[PET-OMAD-S (machine-learned potential)] Al₂GaSbAs₂ in I4̄m2, No. 119 (remark: without LO-TO splitting): highest optical phonon frequency at Γ = 354 1/cm
[PET-OMAD-S (machine-learned potential)] ordered Ge₀.₅Si₀.₅C in P4̄m2, No. 115 (remark: without LO-TO splitting): highest optical phonon frequency at Γ = 778 1/cm
[PET-OMAD-S (machine-learned potential)] TaAgPtRu in F4̄3m, No. 216 (remark: without LO-TO splitting): highest optical phonon frequency at Γ = 196 1/cm
[DFT-r2SCAN] RuPdGe in F4̄3m, No. 216 (remark: without LO-TO splitting): highest optical phonon frequency at Γ = 251 1/cm
[DFT-PBEsol] wurtzite zinc(II) sulfide in P6₃mc, No. 186, [0001] axis strained uniaxially by -3% (remark: without LO-TO splitting): highest optical phonon frequency at Γ = 352 1/cm [expt.: unstrained ZnS (F-43m): highest zone-centre phonon 277.5 cm⁻¹ (16 K, Raman scattering)]
[DFT-PBEsol] AuCu3-type Bi₃La (remark: without LO-TO splitting): highest optical phonon frequency at Γ = 103 1/cm
[PET-OMAD-S (machine-learned potential)] B2 ZnAu (remark: without LO-TO splitting): highest optical phonon frequency at Γ = 143 1/cm
[PET-OMAD-S (machine-learned potential)] ThCr2Si2-type Co₂LaSi₂ (remark: without LO-TO splitting): highest optical phonon frequency at Γ = 391 1/cm
[DFT-PBEsol] ordered CoGe₀.₂₅Si₀.₇₅ in R3, No. 146 (remark: without LO-TO splitting): highest optical phonon frequency at Γ = 427 1/cm
[DFT-PBEsol] cobalt monoarsenide in P6₃/mmc, No. 194 (remark: without LO-TO splitting): highest optical phonon frequency at Γ = 332 1/cm
[DFT-PBEsol] Al₃AsSb₂ in P3m1, No. 156, [0001] axis strained uniaxially by +1.5% (remark: without LO-TO splitting): highest optical phonon frequency at Γ = 348 1/cm
[DFT-PBEsol] TiSiC₂ in P4̄m2, No. 115 (remark: without LO-TO splitting): highest optical phonon frequency at Γ = 762 1/cm
[DFT-PBEsol] lithium iodide in Fm3̄m, No. 225 (remark: without LO-TO splitting): highest optical phonon frequency at Γ = 161 1/cm [expt.: LiI (Fm-3m): highest zone-centre phonon 144 cm⁻¹ (film, far-infrared transmission)]
[DFT-PBEsol] distrontium silicide in Pnma, No. 62 (remark: without LO-TO splitting): highest optical phonon frequency at Γ = 231 1/cm
[DFT (LDA)] ScB₂C₂ in P4/mbm, No. 127 (remark: without LO-TO splitting): highest optical phonon frequency at Γ = 1445 1/cm
[DFT-PBEsol] CsBr₂F in P4/mmm, No. 123, +2% (001) biaxial strain (remark: without LO-TO splitting): highest optical phonon frequency at Γ = 274 1/cm